Simulation summary

Crystal; Space group; lab value; Theory; Mean atomic volume [Å³ per atom]
vanadium monoxide (VO); #166; VO (Fm-3m): volume = 8.74 Å³/atom (diffraction); TM; 8.9